GLLB-SC gives As₂MgSi (Pna2₁) a calculated VBM–CBM gap of 2.51 eV. In experiments on As2MgSi (I-42d), the optical gap is 1.83 eV (at an unstated temperature). HSE06@PBE gives wurtzite AlSb a calculated VBM–CBM gap of 1.66 eV. Measurements on AlSb (phase not stated) find a band gap of 1.6 eV (indirect, conduction minimum near X). optB88-vdW gives CoCuTi (Imma) a calculated VBM–CBM gap of 0.00 eV. PBE predicts that Al4P3Bi (Amm2) has a calculated VBM–CBM gap of 0.00 eV. HSE06@PBE predicts that Ba₂LiNaSb₂ (P6̄2m) (with the lattice vectors of NaLiBa₂Bi₂) has a calculated VBM–CBM gap of 1.45 eV. HSE06@PBE predicts that Hf2As2S (P-3m1) has a calculated VBM–CBM gap of 0.72 eV. PBE predicts that CuPTe₂ (R3m) (at p = 4 GPa) has a calculated VBM–CBM gap of 0.00 eV. r2SCAN predicts that Al₆Co₂RhRu₃ (Cmmm) (biaxial ε∥ = +0.8%, (001) plane) has a calculated VBM–CBM gap of 0.00 eV. PW91 gives Ag₃AuGaIn₃ (Amm2) (biaxial ε∥ = -2%, (010) plane) a calculated VBM–CBM gap of 0.00 eV. GW (G0W0@PBE) predicts that r-BN has a calculated VBM–CBM gap of 5.75 eV. Experimentally, BN (R3m) has an optical gap of 5.95 eV (3-layer polytype, 8 K, micro-photoluminescence). GW (G0W0@PBE) predicts that K₂NbO₆Ta (Amm2) has a calculated VBM–CBM gap of 2.96 eV. In experiments on KTa0.5Nb0.5O3 (alloy), the band gap is 3.6 eV. HSE06 predicts that O₄ScTa (P4̄m2) has a calculated VBM–CBM gap of 4.15 eV. PBE gives AgInNi₄ (P6̄m2) (with the lattice vectors of AgCu₄In) a calculated VBM–CBM gap of 0.00 eV. PBE0@PBE gives ZrSSe (P3m1) (on the lattice of SnSSe) a calculated VBM–CBM gap of 2.18 eV. Measurements on unstrained ZrSSe (alloy, P-3m1) find a band gap of 1.32 eV (optical absorption). PBEsol gives Ag2PdAl (F-43m) a calculated VBM–CBM gap of 0.00 eV. PBE0@PBE gives AlBi₃O₆ (R3) (biaxial ε∥ = +1.5%, (0001) plane) a calculated VBM–CBM gap of 4.07 eV. PBE gives CdCo₂O₃ (C2/m) (+2% (001) biaxial strain, out-of-plane dimension fixed) a calculated VBM–CBM gap of 0.00 eV. HSE06@PBE gives Ga₂Se₄Zn (Ama2) a calculated VBM–CBM gap of 1.74 eV. Measurements on Ga2Se4Zn (phase not stated) find a band gap of 2.2 eV (298 K, approximate; structure uncertain). PBE gives O₄SiSn (I4₁md) a calculated VBM–CBM gap of 2.11 eV. WC predicts that CaAg3 (I4/mmm) has a calculated VBM–CBM gap of 0.00 eV. PBEsol predicts that CsPt₃RbS₄ (Cmcm) has a calculated VBM–CBM gap of 1.43 eV. HSE06@PBE predicts that HfO₆Sr₂Zr (I4/m) (biaxial ε∥ = -0.5%, (001) plane) has a calculated VBM–CBM gap of 5.68 eV. PBEsol predicts that BaMoS₃ (P6₃/mmc) (+1.6% (112̄0) biaxial strain, out-of-plane dimension fixed) has a calculated VBM–CBM gap of 0.00 eV. revPBE+D3(BJ) gives AlAs₂Ga (Cm) (+1.5% [100] uniaxial strain) a calculated VBM–CBM gap of 1.24 eV.